At the RPA@r2SCAN level, VCrP (space group No. 189) shows a formation energy of -0.68 eV per atom. According to GGA-PBEsol, TaTi4W5 (space group No. 123) has a formation energy of 0.05 eV per atom. According to MACE-MPA-0 (machine-learned potential), OsFeNi4 (space group No. 47) has a lowest optical phonon at the zone centre (negative if imaginary) of 83.02 cm⁻¹. At the PBEsol+SOC level, Mn3Sn (space group No. 194) shows a density of states within about 0.2 eV of the Fermi level of 1.055 states/eV per atom, a largest spin moment on one atom of 1.655 μB and a largest orbital moment on one atom, in size of 0.020 μB. Experiment gives Mn3Sn (P63/mmc) an ordered moment of 3 μB (for Mn, by neutron diffraction). At the r²SCAN level, CoIr3 (space group Pm-3m) shows a density of states within about 0.2 eV of the Fermi level of 1.374 states/eV per atom and a mean Fermi velocity of 4.124 10⁵ m/s. At the MGGAC level, KAg2PSe4 (space group No. 23) shows a hole mass (harmonic mean over directions) of 0.413 m_e. According to r2SCAN-L, SrY2S3 (space group No. 164) (P3m1 ordered phase, 33% dissimilar pairs) (remark: doubtful: a label or description may not fit the structure that was computed) has a density of states within about 0.4 eV of the Fermi level of 0.365 states/eV per atom. According to r²SCAN, cubic potassium tantalate ((110)-plane biaxial strain: +2%) has a volume of 13.1 Å³ per atom. In experiments on unstrained KTaO3 (Pm-3m), the volume is 12.69 Å³/atom (298 K, diffraction). According to rev-vdW-DF2, Zr4NiPd3Sn4 (space group Fmm2) has a density of states within about 0.4 eV of the Fermi level of 0.865 states/eV per atom. At the SevenNet-0 (machine-learned potential) level, UCuGa (space group No. 194) shows a formation energy of -0.15 eV per atom. According to r2SCAN-L, face-centered cubic rhodium (ε_[110] = +2%, uniaxial) has a volume of 14.2 Å³ per atom. Measurements on unstrained Rh (Fm-3m) find a volume of 13.75 Å³/atom (diffraction). According to optB88-vdW, alpha-PbO2-type tin dioxide (space group No. 60) (remark: doubtful) has a hole mass (harmonic mean over directions) of 2.181 m_e. At the revTPSS level, argon (Ar) (space group No. 225) (at p = 4.5 GPa) shows a hole mass (harmonic mean over directions) of 1.656 m_e. According to GGA-PBEsol, Y2MnCuSi4 (space group No. 38) has a density of 5.134 g/cm³, a mean distance to the nearest neighbour of 2.457 Å, a lattice constant a of 3.882 Å, a lattice constant b of 4.018 Å, a lattice constant c of 16.95 Å and a mean distance from the Y site to its first shell of neighbours of 3.097 Å. According to DD-PBE0, KCdCrBr6 (space group No. 149) ((0001)-plane biaxial strain: -1%) has a largest spin moment on one atom of 3.048 μB. At the GGA-PBEsol level, BiCN2F (space group No. 63) shows a bulk modulus of 76 GPa.